DFT results

ScAuAl [P-62c] was studied in optB88-vdW, where its calculated electronic band gap equals 0.00 eV. The (110) surface of Cs2NaCrF6 [Fm-3m] (6.1 Å film) was studied in r2SCAN+rVV10, where its calculated electronic band gap equals 3.25 eV. Within HISS, ZrCd [P4/nmm] is found to have a calculated electronic band gap of 0.00 eV. Within HSE06, the (100) surface plane of niobium tetratelluride [P4/mcc] (6.5 Å film) is found to have a calculated electronic band gap of 0.00 eV. Experiment gives bulk NbTe4 (P4/mcc) a band gap of 0 eV (metallic, no gap). Within HSE06, CdZnHg₂Se₃Te [Cm] is found to have a calculated electronic band gap of 0.68 eV. The (100) surface of NiBi [Cmcm] (7.4 Å film) was studied in HSE06, where its calculated electronic band gap equals 0.00 eV. In the lab, bulk NiBi (B8_1, P63/mmc) shows a band gap of 0 eV (a metal, no gap). Within r2SCAN+SOC, lanthanum platinum borocarbide [I4/mmm] is found to have a calculated electronic band gap of 0.00 eV. As measured, it has a band gap of 0 eV (LuNi2B2C type, a metal, no gap). Within r²SCAN, La₂Co₃Ir [R3̄m] is found to have a calculated electronic band gap of 0.00 eV. ScRhCoSi2 [I-4m2] was studied in r2SCAN-L, where its calculated electronic band gap equals 0.00 eV. The (010) surface of InGa4PAs4 [Imm2] (6.0 Å film) was studied in HSE06, where its calculated electronic band gap equals 0.75 eV. Sb₂SSe₂ [R3̄m] was studied in LDA (VWN), where its calculated electronic band gap equals 0.00 eV. Measurements on Sb2SSe2 (alloy, Pnma) find a band gap of 1.25 eV (nanostructure, optical absorption). Within HSEsol, NbSi₂C₃ [Imm2] is found to have a calculated electronic band gap of 0.00 eV. Within WC, SrAgCu2Sb2 [P-3m1] is found to have a calculated electronic band gap of 0.00 eV. The (100) surface plane of HfRuPtSi₂ [I4̄m2] (3.9 Å film) was studied in HSE06, where its calculated electronic band gap equals 0.00 eV. The (112̄0) surface plane of nickel trifluoride [R3̄] (12.0 Å film) was studied in HISS (remark: doubtful: the result may owe much to the strain of another method's geometry), where its calculated electronic band gap equals 2.27 eV. The (010) surface plane of Ag₂HgSiS₃Se [Cm] (7.9 Å film) was studied in WC, where its calculated electronic band gap equals 1.61 eV.